At the MACE-MPA-0 (machine-learned potential) level, Sc5Pt4Li [P4/mmm] shows a V/N of 18.3 Å^3/atom.
At the r2SCAN level, MoRh8 [I4/mmm] (-2% biaxial strain in the (001) plane) shows a V/N of 13.6 Å^3/atom.
At the PBEsol level, Cr4SbP7 [P1] shows a V/N of 13.2 Å^3/atom.
At the r2SCAN+D4 level, Al3PAs2 [Immm] shows a V/N of 17.2 Å^3/atom.
At the PBEsol level, Ba2ZnN2 [I4/mmm] shows a V/N of 21.9 Å^3/atom. Experiment gives it a volume of 22.51 Å³/atom (diffraction).
At the PBEsol level, MgPd5Ga2 [I4/mmm] shows a V/N of 14.6 Å^3/atom.
At the PET-OMAD-S+D3(BJ) (machine-learned potential) level, C12H10N2Te2 [P1] shows a V/N of 10.9 Å^3/atom.
According to PET-MAD-S 1.6 (machine-learned potential), La4SeS3O4 [Cm] (at 6 GPa) has a V/N of 18.6 Å^3/atom.
At the MS-PBEl level, LaYGeN2O2 [P3m1] shows a V/N of 17.2 Å^3/atom.
At the PBEsol level, MoPd4Ag [Pmmm] shows a V/N of 14.9 Å^3/atom.
At the GAM level, CdHg3S4 [R3m] (-1.2% uniaxial strain along [11-20]) shows a V/N of 27.7 Å^3/atom.
According to EAM (force field), PtPd2Au [P4/mmm] has a V/N of 15.3 Å^3/atom.
According to PET-OMAD-S (machine-learned potential), Ti4C3As [R-3m] has a V/N of 11.5 Å^3/atom.
At the SOGGA level, B1 YN shows a V/N of 14.2 Å^3/atom. As measured, it has a volume of 14.50 Å³/atom (diffraction).
At the PET-MAD-S 1.6 (machine-learned potential) level, TaTiNb5Pd [Immm] (+1.2% uniaxial strain along [100]) shows a V/N of 17.5 Å^3/atom.
According to r2SCAN, Pb2CdS3 [I4/mmm] (+1.5% biaxial strain in the (110) plane) has a V/N of 25.6 Å^3/atom.
According to r2SCAN+D3(BJ), GeH3BCl5NSi [P2_1/m] (at 2 GPa) has a V/N of 17.3 Å^3/atom.
According to PBEsol, CdSe [Fm-3m] has a V/N of 22.3 Å^3/atom. When CdSe (P63mc) is measured, the volume is 28.05 Å³/atom (diffraction).
At the HSE06 level, KHgTlCl6 [P312] shows a V/N of 31.4 Å^3/atom.
According to PET-OMAD-S (machine-learned potential), Be2SnGePAs3 [P1] (at 1.5 GPa) has a V/N of 19.7 Å^3/atom.
At the r2SCAN level, CaCuZn2Se4 [I-42m] (+1.2% uniaxial strain along [110]) shows a V/N of 25.0 Å^3/atom.
At the HSE06 level, V7Pd9 [I4/mmm] shows a V/N of 13.9 Å^3/atom.
At the r2SCAN level, V3MoC4 [I4/mmm] shows a V/N of 9.3 Å^3/atom.
According to PBEsol, NiCdF6 [R-3] (+1% uniaxial strain along [0001]) has a V/N of 12.3 Å^3/atom.